## C7H9NO2S in P1
HSE06+D3 results
theoretical direct band gap: 5.216 eV

## Hg5ZnS2Te4 in Cm
DFT-r2SCAN results
D_calc: 7.345 g cm⁻³
mean nearest-neighbor separation: 2.619 Å
unit-cell edge length a: 22.92 Å
b: 4.452 Å
lattice constant c: 7.720 Å
conventional unit-cell parameter β: 109.4 degrees

## V2NbCo3 in P4/mmm
DFT-HSE06 results
remark: doubtful: it relaxed to a cell whose proportions differ from the given one's by over 8%
atomic volume: 13.2 Å3/atom

## LiSeAsS in Cm
DFT-r2SCAN results
atomic volume: 20.6 Å3/atom

## ordered Mg0.2Hg0.8Se0.4Te0.6 in R3m
MACE-MPA-0 (machine-learned potential) results
atomic volume: 34.2 Å3/atom

## VZrCN in R3m, -1% uniaxial strain along [0001]
DFT-r2SCAN results
electronic DOS in a window of about ±0.2 eV centered on the Fermi energy: 0.445 states/eV per atom
mean magnitude of the group velocity on the Fermi surface: 4.071 10⁵ m/s
strain energy: 1.444 meV per atom
uniaxial stress (tension positive): -4.253 GPa

## Li2BeSiTe4 in P1, (001) in-plane biaxial strain of +3%
mTASK results
theoretical energy gap: 1.61 eV

## VCu2 in Immm
DFT-HSE06 results
ΔHf: 0.20 eV atom⁻¹

## inverse perovskite Ca3SnO, uniaxial [111] strain of +1.5%
WC results
atomic volume: 22.1 Å3/atom
lab value: unstrained Ca3SnO (Pm-3m): volume = 22.59 Å³/atom (diffraction)

## Ag3CuAl4Te8 in P-4
PET-OMat-S+D3(BJ) (machine-learned potential) results
Hill-averaged shear modulus GH: 16.37 GPa
Young's modulus (Voigt–Reuss–Hill average): 44.32 GPa
elastic stiffness coefficient c11: 65.47 GPa
elastic stiffness coefficient c12: 43.74 GPa
elastic stiffness coefficient c13: 43.97 GPa
elastic stiffness coefficient c33: 60.98 GPa

## AuAlS2 in P42/m
WC results
remark: doubtful: it relaxed to a cell whose proportions differ from the given one's by over 8%
hole conductivity effective mass (directional harmonic mean): 0.646 m₀
Hill-averaged shear modulus GH: 10.32 GPa
Young's modulus (Voigt–Reuss–Hill average): 26.85 GPa
elastic stiffness coefficient c11: 29.08 GPa
elastic stiffness coefficient c12: 16.38 GPa

## Ba5Mg in C2/m
DFT-PBEsol results
bulk modulus: 10 GPa

## Ti2CoNiGe2 in Pmc21, on the lattice of Ti2CoIrGe2
PET-OMat-S (machine-learned potential) results
bulk modulus: 123 GPa

## HgZn6S7 in R3m
PET-OMat-S+D3(BJ) (machine-learned potential) results
bulk modulus: 72 GPa

## HgMg2S2Te in P3m1, +1% strain along the [0001] axis, no transverse cell relaxation
WC results
theoretical energy gap: 0.00 eV

## CoCl2 (cobalt chloride) in Fm-3m
r²SCAN+SOC results
remark: not the ground state
maximum spin magnetic moment on a single atom: 2.610 Bohr magnetons
largest orbital moment magnitude on any atom: 0.088 Bohr magnetons
lab value: CoCl2 (R-3m): ordered moment = 3.15 μB (for Co, 4.2 K)

## PdAu2In in P3m1, -2.25% strain along the [11-20] axis, no transverse cell relaxation
WC results
electronic DOS in a window of about ±0.2 eV centered on the Fermi energy: 0.347 states/eV per atom
mean magnitude of the group velocity on the Fermi surface: 7.627 10⁵ m/s
strain energy: 4.091 meV per atom
uniaxial stress (tension positive): -3.006 GPa

## C2H8CdI2N4Se2 in P21/c, in the unit cell of C2H8CdI2N4S2
r²SCAN+D3(BJ) results
theoretical direct band gap: 3.420 eV

## TiCoNiAl in F-43m
WC results
remark: doubtful
maximum spin magnetic moment on a single atom: 0.497 Bohr magnetons

## MoRuCo in P63/mmc, +2.25% strain along the [1-100] axis, no transverse cell relaxation
DFT-r2SCAN results
mean nearest-neighbor separation: 2.481 Å
smallest first-neighbour distance of ruthenium: 2.614 Å
longest Ru–neighbour distance in the first coordination sphere: 2.784 Å

## Pt2FeCo in Imm2
DFT (LDA) results
atomic volume: 12.9 Å3/atom

## SrPtAl in P213
PET-OMat-S (machine-learned potential) results
speed of sound (longitudinal, polycrystalline): 3.432 km/s
speed of sound (shear waves, polycrystal): 1.506 km/s
ΘD (elastic): 171.6 K

## TiPtTe4 in P2/m, at 6 GPa
PBEsol+DMFT results
largest local d moment surviving at long times in the paramagnet: 0.281 Bohr magnetons
largest instantaneous d-shell magnetic moment: 1.575 Bohr magnetons
quasiparticle mass enhancement: 1.210

## CsCl-type plutonium monosulfide
DFT-r2SCAN results
electronic DOS in a window of about ±0.2 eV centered on the Fermi energy: 0.719 states/eV per atom
mean magnitude of the group velocity on the Fermi surface: 2.335 10⁵ m/s
spin polarisation near the Fermi level: 93.14 %
Hill-averaged shear modulus GH: 45.60 GPa
Young's modulus (Voigt–Reuss–Hill average): 117.1 GPa
elastic stiffness coefficient c11: 151.2 GPa

## Sn2In2Te5 in P-3m1, P-3m1 configuration, 29% heteroatomic pairs
r²SCAN+rVV10 results
unit-cell edge length a: 4.351 Å
lattice constant c: 17.43 Å
D_calc: 6.422 g cm⁻³
mean nearest-neighbor separation: 3.014 Å

## BeZn5S4Te2 in P3m1
TASK results
theoretical direct band gap: 1.671 eV

## BaLa4Y4 in I4/mmm
PET-OMat-S (machine-learned potential) results
lowest optical phonon frequency at Γ (imaginary shown as negative): 54.95 1/cm

## Ba2Ni3Sb2O2 in I4/mmm
rMS-RPBEl results
electronic DOS in a window of about ±0.2 eV centered on the Fermi energy: 0.501 states/eV per atom
spin polarisation near the Fermi level: 9.24 %

## Zr5C4O in Immm
DFT-PBEsol results
ΔHf: -1.35 eV atom⁻¹

## WO3 (tungsten trioxide) in P6/mmm
DFT-PBEsol results
lowest optical phonon frequency at Γ (imaginary shown as negative): -269.1 1/cm

## Hf4AuHgC2 in P-6m2
DFT (LDA) results
electronic DOS in a window of about ±0.2 eV centered on the Fermi energy: 0.528 states/eV per atom

## ScAg2O4 in I41/a, (001) in-plane biaxial strain of -1%
PET-OMat-S (machine-learned potential) results
atomic volume: 11.7 Å3/atom